crystal	space group	system	functional	remark	result	experiment
diamond cubic elemental silicon	Fd3̄m, No. 227	single point on the r2SCAN geometry	G0W0 and the Wannier-Mott model, for the lowest exciton, which may be dark or indirect	estimated for the indirect exciton, with the direct one at 3.38 eV, and with the binding by the Wannier–Mott model	theoretical optical gap 1.32 eV	band gap 1.12 eV (cubic, 298 K)
Li2GeO3	Cmc21	-	LDA	-	elastic stiffness constant C33 142 GPa; elastic stiffness constant C44 54.1 GPa; elastic stiffness constant C66 37.1 GPa	-
fluorapatite (pentacalcium fluoride triphosphate)	-	-	vdW-DF-cx	-	cell parameter a 9.353 Å; cell parameter along the c axis 6.861 Å	a = 9.38, c = 6.86 Å (apatite)
La2Zr2O7	Fd-3m	-	r2SCAN+D3	-	theoretical band-gap energy 4.56 eV	-
chalcopyrite copper thiogallate	I4̄2d, No. 122	-	optB86b-vdW	-	theoretical band-gap energy 0.74 eV	band gap 2.38 eV (chalcopyrite, 298 K)
cubic plumbous fluoride	-	-	rVV10	-	longitudinal acoustic velocity (vL) 3.69 km s⁻¹; shear sound velocity 1.72 km s⁻¹; Debye temperature (ΘD) 221 K	longitudinal speed of sound 3.431 km/s (fluorite, single crystal, 300 K, Hill average of single-crystal constants, ultrasonic pulse), transverse speed of sound 1.717 km/s (fluorite, single crystal, 300 K, Hill average of single-crystal constants, ultrasonic pulse), Debye temperature 230 K (fluorite, low-temperature limit)
ferroelectric LiNbO3	R3c	-	BEEF-vdW	-	bulk modulus 102 GPa	bulk modulus 112 GPa
Hg₃Se₂Br₂	C2/m, No. 12	-	revPBE	it relaxed far from the starting structure	mean atomic volume 37.9 Å³ per atom	volume 28.79 Å³/atom (diffraction)
cubic Laves phase Pt₂Nd	-	-	r2SCAN+rVV10	-	cell parameter a 7.723 Å	a = 7.694 Å (diffraction)
Sr₂Si₅N₈	Pmn2₁, No. 31	single point on the r2SCAN geometry	G0W0@PBE	-	theoretical min. direct gap 4.90 eV	band gap 4.68 eV (orthorhombic, powder, diffuse reflection spectroscopy)
chalcopyrite zinc tin diphosphide	I4̄2d, No. 122	-	BEEF-vdW	-	elastic stiffness constant C33 98.6 GPa; elastic stiffness constant C44 50.2 GPa; elastic stiffness constant C66 49.8 GPa	-
monazite neodymium(III) phosphate	-	-	optB88-vdW	-	modulus of elasticity in shear (isotropic) 60.3 GPa; polycrystalline elastic modulus E 155 GPa; effective isotropic Poisson ratio 0.289; elastic stiffness constant C11 260 GPa; elastic stiffness constant C12 69.1 GPa; elastic stiffness constant C13 72.2 GPa	shear modulus 61 GPa (monazite), Young's modulus 157 GPa (polycrystal)
cobalt disulphide	Pa3̄, No. 205	-	vdW-DF3-opt2	-	cell parameter a 5.466 Å	a = 5.534 Å (298 K, precision X-ray powder diffraction)
tungsten tetraboride	P6₃/mmc, No. 194	-	r2SCAN	-	cell parameter a 2.950 Å; cell parameter along the c axis 10.952 Å	-
AlBr3	P21/c	-	PBE0	it relaxed far from the starting structure	cell parameter a 7.664 Å; b-axis length 10.330 Å; cell parameter along the c axis 9.400 Å; angle β between lattice vectors a and c 95.86 degrees	-
beta-RuP4	P-1	on the r2SCAN structure	PBE0	-	theoretical band-gap energy 2.59 eV	band gap 0.64 eV (h, triclinic, powder, 400 to 550 K, thermal gap, twice the resistivity activation energy, resistivity vs temperature)
Os₂RbO₆ beta-pyrochlore	-	-	revPBE	-	cell parameter a 10.265 Å	a = 10.114 Å (β-pyrochlore)
spinel zinc iron oxide	Fd3̄m, No. 227	-	PBE+U	-	modulus of elasticity in shear (isotropic) 66.4 GPa; polycrystalline elastic modulus E 175 GPa; effective isotropic Poisson ratio 0.317; elastic stiffness constant C11 222 GPa; elastic stiffness constant C12 127 GPa; elastic stiffness constant C13 127 GPa	shear modulus 62.5 GPa (single crystal, Hill average of ultrasonic elastic constants of Watanabe et al.), C11 250.5 GPa (ultrasonic phase comparison), C12 140.8 GPa (single crystal, ultrasonic)
alpha-stannous selenide	Pnma, No. 62	-	BEEF-vdW	-	bulk modulus 20 GPa	bulk modulus 31.1 GPa (alpha-SnSe, GeS type, orthorhombic Pnma, synchrotron powder XRD in DAC)
AgZr₂	I4/mmm, No. 139	-	r2SCAN+rVV10	-	mean atomic volume 21.1 Å³ per atom	volume 21.08 Å³/atom (diffraction)
rock-salt LaS	Fm-3m	-	LAK	-	E_f -2.33 eV atom⁻¹	formation enthalpy -456 kJ/mol, or -2.363 eV/atom (298 K)
lithium iron(II) phosphate	Pnma, No. 62	-	HSE06	-	mean atomic volume 10.4 Å³ per atom	volume 10.41 Å³/atom (diffraction)
zinc blende boron monophosphide	-	-	vdW-DF2	-	TO phonon frequency at Γ 772 cm⁻¹	zone-centre TO phonon 800 cm⁻¹ (zincblende, Raman)
Pd₂LaAs₂	I4/mmm, No. 139	-	r2SCAN0	-	mean atomic volume 19.2 Å³ per atom	-